formula	symmetry	case	functional	remark	result	expt.
cubic LiCu3	Pm-3m	[110]–[001] shear strain: +1.2%	HSE06	without LO-TO splitting	highest Γ-point phonon frequency 398 cm-1	-
trigonal BaMnWO6	P312	under uniaxial strain of +2% in the [11-20] direction	CHGNet 0.3.0 (machine-learned potential)	-	strain energy per atom 1.602 meV atom⁻¹; uniaxial stress (+ tensile, − compressive) 1.762 GPa	-
monoclinic Fr2Li3Cl5	C2/m	-	HSE06	-	E_form -1.97 eV atom⁻¹	-
orthorhombic TiCuZnCd	Pmmm	in the unit cell of TiCuZnAl	HSE06	doubtful: it relaxed to a cell whose proportions differ from the given one's by over 8%	calculated energy gap 0.00 eV	-
tetragonal CuHg2InSe4	I-4	-	PBEsol	-	average volume per atom 26.3 Å³ per atom	-
wurtzite BeSe	P63mc	-	r2SCAN	without LO-TO splitting	highest Γ-point phonon frequency 560 cm-1	BeSe (F-43m): highest zone-centre phonon 501 cm⁻¹ (film, Raman scattering)
cubic TiCoBi	F-43m	-	TPSSh	-	average volume per atom 17.6 Å³ per atom	-
2H-WS2	P63/mmc	at 3 GPa	HSE06+D3(BJ)	-	calculated energy gap 1.35 eV	WS2 (P63/mmc) at ambient pressure: band gap 1.35 eV (indirect)